MgSnTa2 [P4/mmm] by DFT-PBEsol (remark: without LO-TO splitting) → ω_max(Γ) 306 cm-1
α-quartz GeO2, +3% biaxial strain in the (0001) plane by SG4 (remark: without LO-TO splitting) → ω_max(Γ) 914 cm-1; vs experiment: unstrained GeO2 (P3121): highest zone-centre phonon = 960 cm⁻¹ (Raman)